First-principles data

Task: estimate the HSEsol result for a neutral vacant platinum site (Va_Pt) in Ru-Pt compound Ru₆Pt (C2/m) (35-atom simulation cell).
Answer: mean density of states in a window of roughly ±0.4 eV centred on E_F 0.822 states/eV per atom

Q: What does r2SCAN+SOC give for SrAuSi (strontium gold silicide) (P6₃/mmc) (remark: doubtful)?
A: The mean density of states in a window of roughly ±0.4 eV centred on E_F is 0.589 states/eV per atom.

Q: What does r2SCAN+rVV10 give for Be substituting for Mn in MnCo2Ge (Fm-3m) (1 in 8)?
A: The mean density of states in a window of roughly ±0.4 eV centred on E_F is 0.433 states/eV per atom, the spin polarization near E_F is 36.43 %, the total spin moment per cell is 35.61 μB and the largest atomic spin magnetic moment is 3.210 μB.

Task: estimate the r2SCAN result for thallium incorporated on the indium sublattice (Tl_In) in Sc-Pt-Pd-In compound ScPtPdIn (F4̄3m) (1 out of 8).
Answer: mean density of states in a window of roughly ±0.4 eV centred on E_F 0.460 states/eV per atom

Q: What does HSE06+D3(BJ) give for bismuth incorporated on the titanium sublattice (Bi_Ti) in 1T-titanium(IV) telluride (P3̄m1) (1 out of 9)?
A: The mean density of states in a window of roughly ±0.4 eV centred on E_F is 0.278 states/eV per atom.

Q: What does BLYP give for ordered Ge₁.₅Si₁.₅C (Pmm2)?
A: The mean density of states in a window of roughly ±0.4 eV centred on E_F is 0.052 states/eV per atom.

Q: What does r2SCAN+SOC give for Cd substituting for Au in Y2AuZn (P4/mmm) (1 in 8)?
A: The mean density of states in a window of roughly ±0.4 eV centred on E_F is 0.629 states/eV per atom.

Task: estimate the PBEsol result for a neutral vacant silver site (Va_Ag) in Y-Au-Ag compound Y₃Au₂Ag (P4/mmm) (24-atom simulation cell).
Answer: mean density of states in a window of roughly ±0.4 eV centred on E_F 0.790 states/eV per atom

Task: estimate the HISS result for a neutral vacant zinc site (Va_Zn) in Zr-Ag-Zn compound Zr₃AgZn₂ (P4/mmm) (24-atom simulation cell).
Answer: mean density of states in a window of roughly ±0.4 eV centred on E_F 0.620 states/eV per atom

Task: estimate the PBEsol result for Mn substituting for Ti (site 1 of 4) in HfTi4NbN6 (P3m1) (1 in 16).
Answer: mean density of states in a window of roughly ±0.4 eV centred on E_F 0.425 states/eV per atom, spin polarization near E_F 5.44 %, total spin moment per cell 3.855 μB and largest atomic spin magnetic moment 3.410 μB

In the lab, VMn2Ga (Fm-3m) shows an ordered moment of 1.28 μB (for Mn, with roughly 8% anti-site disorder, at 6 K, by neutron diffraction).
Q: What does LDA give for the V-Mn-Ga compound VMn₂Ga (Fm3̄m) (remark: doubtful)?
A: The mean density of states in a window of roughly ±0.4 eV centred on E_F is 0.897 states/eV per atom, the spin polarization near E_F is -55.68 % and the largest atomic spin magnetic moment is 1.508 μB.

Q: What does AM05 give for iodine incorporated on the tellurium sublattice (I_Te) in Sc₁₀Sb₃Te₃ (P6̄2m) (1 out of 6)?
A: The mean density of states in a window of roughly ±0.4 eV centred on E_F is 0.838 states/eV per atom.